Within PBEsol, I2MgO2Sr2 in C2/m ((001) in-plane biaxial strain of +1%) is found to have a volume of 24.3 Å³/atom. O2Si in Fd-3m (uniaxially strained by +4.5% along [111]) was studied in Tersoff (force field), where its volume equals 18.5 Å³/atom. In the lab, unstrained O2Si (Fd-3m) shows a volume of 15.04 Å³/atom (diffraction). La3In4Ge2 in C2/m was studied in PET-OMAD-S (machine-learned potential), where its volume equals 27.1 Å³/atom. CGe4SiSn4 in P1 ((001) in-plane biaxial strain of -0.5%) was studied in optPBE-vdW, where its volume equals 24.9 Å³/atom. Within LDA, Cl2H5N in Imm2 is found to have a volume of 12.5 Å³/atom. Al3NAs2 in Imm2 was studied in PBEsol, where its volume equals 17.8 Å³/atom. Within SCAN+rVV10, the yttrium manganese copper phosphide YMnCuP2 in I-4m2 (remark: not the ground state; doubtful: it relaxed to a cell whose proportions differ from the given one's by over 8%) is found to have a volume of 15.6 Å³/atom. the Mo-Pd compound MoPd4 in I4/mmm was studied in PBEsol+D3(BJ)-ATM, where its volume equals 14.3 Å³/atom. the zirconium titanium tantalum nitride ZrTiTa2N4 in Pmm2 was studied in PET-OMAD-S (machine-learned potential), where its volume equals 10.5 Å³/atom. Within N12, the barium copper silver antimonide Ba2CuAgSb2 in P-6m2 (uniaxially strained by -1% along [11-20]) is found to have a volume of 29.3 Å³/atom. Within vdW-DF-cx, elpasolite AgBiCl6Cs2 is found to have a volume of 31.3 Å³/atom. When it is measured, the volume is 31.43 Å³/atom (293 K, diffraction). Within HSE06, the Ni-Ag-Cu compound NiAgCu5 in R3m ((0001) in-plane biaxial strain of +1%) is found to have a volume of 12.8 Å³/atom. As4Ga3In4Sb3 in R3m ((0001) in-plane biaxial strain of -2%) was studied in MACE-MPA-0 (machine-learned potential), where its volume equals 28.9 Å³/atom. BrCdI in P63mc (at 4 GPa) was studied in rev-vdW-DF2, where its volume equals 28.6 Å³/atom. Within LDA, Rb2S4SbSc in P2/m is found to have a volume of 24.2 Å³/atom. HfTaS3Se in Cm was studied in r2SCAN+D3(BJ), where its volume equals 21.4 Å³/atom. Within PET-OMat-S (machine-learned potential), the Li-Nb-Co-Al compound LiNbCoAl in P-43m is found to have a volume of 13.7 Å³/atom. Within r²SCAN, the strontium tin oxide Sr4Sn3O10 in I4/mmm ((100) in-plane biaxial strain of +0.8%) is found to have a volume of 14.2 Å³/atom. Within r2SCAN+rVV10, the molybdenum niobium platinum selenide Mo2NbPtSe8 in P2/m (at 2 GPa) is found to have a volume of 20.7 Å³/atom. the indium bismuth antimonide In2BiSb in P21/m ((100) in-plane biaxial strain of +1.5%) was studied in PBEsol, where its volume equals 28.4 Å³/atom. the lead tin telluride PbSnTe2 in P4/mmm was studied in GAM, where its volume equals 37.6 Å³/atom. the yttrium lutetium gold oxide YLuAu4O8 in I-4 was studied in PBEsol, where its volume equals 12.5 Å³/atom. Within MACE-MPA-0 (machine-learned potential), NaCdCl3 in R-3 is found to have a volume of 25.9 Å³/atom. the tungsten molybdenum vanadium telluride W2MoVTe8 in P3m1 ((0001) in-plane biaxial strain of +0.75%) was studied in r2SCAN+rVV10, where its volume equals 26.2 Å³/atom. AsSeU in P4/nmm was studied in MACE-MPA-0 (machine-learned potential), where its volume equals 21.8 Å³/atom. When it is measured, the volume is 22.11 Å³/atom (diffraction). Within PBEsol, CdGa4Sb4Se in R3m (-1.6% biaxial strain in the (0001) plane) is found to have a volume of 27.8 Å³/atom. Within PET-MAD-S 1.6+D3(BJ) (machine-learned potential), N in C2/c (at 6 GPa) is found to have a volume of 13.8 Å³/atom. the Nb-Fe-Mo compound Nb2Fe3Mo in R-3m was studied in PBEsol, where its volume equals 13.4 Å³/atom. the lead cadmium mercury selenide Pb2CdHgSe4 in I-42m was studied in HSEsol, where its volume equals 33.2 Å³/atom. Within rVV10, C2H8ClNOGe in P-1 (at 4.5 GPa) is found to have a volume of 8.7 Å³/atom. the lithium niobium oxide Li7Nb12O24 in P-1 was studied in HSE06 (remark: doubtful: the cell isn't fully relaxed), where its volume equals 10.8 Å³/atom. Within LDA, hexagonal La2O3 ((11-20) in-plane biaxial strain of -2%) is found to have a volume of 15.5 Å³/atom. Experimentally, unstrained La2O3 (Ia-3) has a volume of 18.62 Å³/atom (diffraction).